DFT results

When Li2CaMg2ON2 (R-3m) is calculated with r²SCAN+U ΔSCF, scaled to measurement, the estimated energy of Ce³⁺'s lowest 4f-5d absorption is 1.74 eV.
When LuY2AlO6 (P21/c, monoclinic) is calculated with r²SCAN+U ΔSCF, scaled to measurement, the estimated energy of Ce³⁺'s lowest 4f-5d absorption is 3.66 eV.
We ran r²SCAN+U ΔSCF, scaled to measurement on Ba5(BO3)3Br (P63, hexagonal) and found that its estimated energy of Ce³⁺'s lowest 4f-5d absorption is 3.24 eV.
When Gd3O(CO3)3(OH) (C2, monoclinic) (site: Gd6) is calculated with r²SCAN+U ΔSCF, scaled to measurement, the estimated energy of Ce³⁺'s lowest 4f-5d absorption is 3.38 eV.
When CaY4Mg3Al4Hf4O24 (I-4) is calculated with r²SCAN+U ΔSCF, scaled to measurement, the estimated energy of Ce³⁺'s lowest 4f-5d absorption is 3.22 eV.
We ran PBEsol ΔSCF, scaled to measurement on calcium strontium orthosilicate (SrCaSiO4) (P21/c, monoclinic) and found that its estimated energy of Ce³⁺'s lowest 4f-5d absorption is 3.95 eV.
When Ba2Ca3Si2N6 (C2/m, monoclinic) is calculated with r²SCAN+U ΔSCF, scaled to measurement, the estimated energy of Ce³⁺'s lowest 4f-5d absorption is 1.76 eV.
When Li2Ba2SrCaSi2N6 (C2/c, monoclinic) is calculated with r²SCAN+U ΔSCF, scaled to measurement, the estimated energy of Ce³⁺'s lowest 4f-5d absorption is 1.41 eV.
We ran r²SCAN+U ΔSCF, scaled to measurement on La2SiO3S2 (I4/m, tetragonal) and found that its estimated energy of Ce³⁺'s lowest 4f-5d absorption is 2.98 eV.
We ran PBEsol ΔSCF, scaled to measurement on YAl(BO3)2 (R-3, rhombohedral) and found that its estimated energy of Ce³⁺'s lowest 4f-5d absorption is 3.83 eV.